DFT results

Crystal; Space group; System; Theory; Result; measured
tetragonal BaLaFe8; No. 123; -; r²SCAN; "volumetric mass density 6.76 g/cm^3; energy relative to competing phases 432 meV atom⁻¹; crystal binding energy relative to isolated atoms 3.90 eV/atom; N(EF) 0.71 per eV per atom"; -
monoclinic Ba2(SeO3)(SeO4); No. 11; -; r2SCANh; computed VBM–CBM gap 5.4 eV; -
cubic CsSrCrUO6; No. 216; -; r²SCAN; volume per atom 14 Å³ per atom; -
cubic MgPtSn2; No. 225; -; r²SCAN; upper d-band edge (occupied states) -1.81 eV; -
rhombohedral LaVI6; No. 146; -; r2SCAN+rVV10; "largest atom-resolved magnetic moment 1.97 μ_B; volume magnetization μ0M 0.07 T; energetic preference for ferromagnetism over the lowest-lying alternative ordering 2 meV per magnetic atom"; -
trigonal Ba7Rh13; No. 164; -; r²SCAN; volume per atom 21 Å³ per atom; -
orthorhombic Cr2MnC; No. 62; -; GGA-PBE; E_f -0.1 eV/atom; -
hexagonal Li6BiH2I; No. 194; -; r²SCAN; high-frequency dielectric constant ε∞ (r2SCAN) 6.47; -
trigonal Yb3AgIn2; No. 164; -; r²SCAN; net spin moment 0.0 μ_B/atom; -
Na3NCl6; P-1; -; r²SCAN; E_f -1.3 eV/atom; -
molybdenum trioxide-II; No. 11; -; r2SCAN+D4; net spin moment 0.0 μ_B/atom; -
tetragonal Tl2AgSbTe4; No. 121; -; r2SCAN+rVV10; net spin moment 0.0 μ_B/atom; -
tetragonal Zr4NiGa; No. 97; -; r²SCAN; "volumetric mass density 7.08 g/cm^3; energy relative to competing phases 41 meV atom⁻¹; crystal binding energy relative to isolated atoms 5.42 eV/atom; N(EF) 1.13 per eV per atom"; -
Tm3Lu3PtBi2; P-62m; -; r²SCAN; "modulus of rigidity 37.3 GPa; tensile modulus 95 GPa"; -
Ag5Fe3Al2S10; Pm; -; r²SCAN; E_f -0.6 eV/atom; -
monoclinic LiCr(CN2)2; No. 15; -; r2SCAN+rVV10; computed lowest direct bandgap 2.13 eV; -
dolomite-type SrMg(CO3)2; -; -; r²SCAN; E_f -2.3 eV/atom; -
tetragonal NiHf2Te2; No. 139; -; r2SCAN+rVV10; volume per atom 22 Å³ per atom; -
tetragonal GaZr5O8; No. 115; -; GGA-PBE; E_f -2.9 eV/atom; -
orthorhombic HfIr; No. 63; -; GGA-PBE; net spin moment 0.0 μ_B/atom; -
triclinic Rb2AsTe2; No. 2; -; r2SCAN+rVV10; "volumetric mass density 3.90 g/cm^3; energy relative to competing phases 45 meV atom⁻¹; crystal binding energy relative to isolated atoms 2.74 eV/atom"; -
SrNi2Si2; I4/mmm; -; r²SCAN; volume per atom 17 Å³ per atom; -
tetragonal LuCuOTe; No. 129; -; DD-r2SCANH with spin-orbit coupling; computed VBM–CBM gap 2.0 eV; -
KNiTl(CN)2; P4/mmm; -; r²SCAN; "volumetric mass density 4.60 g/cm^3; energy relative to competing phases 22 meV atom⁻¹; crystal binding energy relative to isolated atoms 4.82 eV/atom; N(EF) 0.10 per eV per atom"; -
orthorhombic W2MnB6; No. 63; -; GGA-PBE; net spin moment 0.1 μ_B/atom; -
hexagonal Ac3AgSnS7; No. 173; -; HSE; E_f -1.7 eV/atom; -
cubic Ba2TiPoO6; No. 225; -; HSE; "computed lowest direct bandgap 3.35 eV; volumetric mass density 7.12 g/cm^3; energy relative to competing phases 29 meV atom⁻¹"; -
orthorhombic CuCoMnO4; No. 74; -; r²SCAN; "largest atom-resolved magnetic moment 2.69 μ_B; volume magnetization μ0M 0.52 T; energetic preference for ferromagnetism over the lowest-lying alternative ordering 3 meV per magnetic atom"; -
Lu2HfH2O4; Imm2; -; r²SCAN; volumetric mass density 9.71 g/cm^3; -
cubic CoH (cobalt monohydride); No. 225; -; r²SCAN; volume per atom 7 Å³ per atom; -
orthorhombic CsSrBr3 (cesium strontium bromide); No. 62; compare: mixture; GGA-PBEsol; Eg (PBEsol) 4.57 eV; -
CuS2; Pnma; -; r²SCAN; volume per atom 19 Å³ per atom; CuS2 (P21): volume = 15.46 Å³/atom (293 K, diffraction)